Simulation summary

Calculations on Mo₂ZnLi₂N₄ (space group P6₃mc) with GGA-PBEsol yield a V/N of 9.5 A^3/atom. Calculations on LuH₆P₃O₆ (space group R3̄) with r2SCAN meta-GGA yield a V/N of 12.2 A^3/atom. Calculations on tetragonal strontium magnesium molybdenum oxide with r2SCAN+U yield a V/N of 12.3 A^3/atom. Experiment gives Sr2MgMoO6 (P-1) a volume of 12.27 Å³/atom (diffraction). With r2SCAN+rVV10, we obtain for CaPdBr6 (space group R-3) a V/N of 28.1 A^3/atom. Calculations on RhLaNaH₆ (space group Pmmm) with GGA-PBEsol yield a V/N of 10.5 A^3/atom. Calculations on ReTaTi₂ (space group I4/mmm) with BEEF-vdW yield a V/N of 16.4 A^3/atom. With r2SCAN+rVV10, we obtain for Zr₂PCl₂ (space group R3̄m) a V/N of 20.7 A^3/atom. With r2SCAN meta-GGA, we obtain for CrNbO₄ (chromium orthoniobate) (space group Cmmm) a V/N of 10.8 A^3/atom. With r2SCAN meta-GGA, we obtain for SnPd₂Mg₂ (space group R3̄m) a V/N of 17.3 A^3/atom. With HSE06 hybrid DFT, we obtain for InRhK₂H₆ (space group Fm3̄m) a V/N of 13.8 A^3/atom. Calculations on PdSrLi (space group P6̄m2) with r2SCAN meta-GGA yield a V/N of 24.3 A^3/atom. Calculations on HgBr (space group I4/mmm) with optB86b-vdW yield a V/N of 30.4 A^3/atom. Experiment gives HgBr (I4/mmm) a volume of 30.00 Å³/atom (diffraction). Calculations on ZrTi2Tc2 (space group I4/mmm) with DFT-LDA yield a V/N of 15.6 A^3/atom. Calculations on InSeCl (indium selenochloride) (space group P3m1) with r2SCAN+rVV10 yield a V/N of 30.1 A^3/atom. With r2SCAN meta-GGA, we obtain for AlOsB (space group Cmcm) a V/N of 11.2 A^3/atom. Calculations on cubic Laves phase Ir₂Ca with r2SCAN+rVV10 yield a V/N of 17.6 A^3/atom.